InGaO3 in Cm, -3.6% uniaxial strain along [010]
functional: r²SCAN
calculated smallest direct gap: 1.873 eV
experiment: unstrained InGaO3 (β-Ga2O3 type, C2/m): band gap = 3.3 eV (approximate)

AgLiNb2O6 in R3
functional: PBEsol0
calculated smallest direct gap: 4.219 eV

SnS2 in No. 122
functional: LDA
calculated smallest direct gap: 1.636 eV
experiment: SnS2 (CdI2 type, P-3m1): smallest direct gap = 2.88 eV (single crystal, forbidden direct transitions, optical absorption)

B3N2Sb in P31m
functional: PBE0@PBE
calculated smallest direct gap: 3.127 eV

SnGeO4 in No. 13, -1% biaxial strain in the (001) plane
functional: HSE06@PBE
calculated smallest direct gap: 2.994 eV

Ta2O5 in No. 65, -1% biaxial strain in the (100) plane
functional: RPBE
calculated smallest direct gap: 2.814 eV
experiment: unstrained Ta2O5 (Amm2): band gap = 4.0 eV (powder, diffuse reflectance)

Ta3NbO10 in Pm, -2.4% biaxial strain in the (010) plane
functional: HSE06@PBE
calculated smallest direct gap: 4.086 eV

LaTaN2O in Fmmm
functional: PBE0@PBE
calculated smallest direct gap: 2.470 eV
experiment: LaTaN2O (alloy, Imma): band gap = 2.0 eV (optical measurement)